DFT results

crystal; space group; system; method; theoretical direct band gap [eV]; measured
Ag2In2GeSe6; Cc; -; PBE0; 2.13; band gap = 1.62 eV (100 K, optical absorption edge)
barite (BaSO4); -; -; DFT-PBEsol; 6.25; -
Pb4Ga4GeS12; P-421c; -; RPBE; 2.60; band gap = 2.35 eV (optical spectrum)
K3B6O10Br; R3m; r²SCAN-relaxed geometry; G0W0 from r²SCAN, plus r²SCAN's shift by spin-orbit coupling; 8.46; -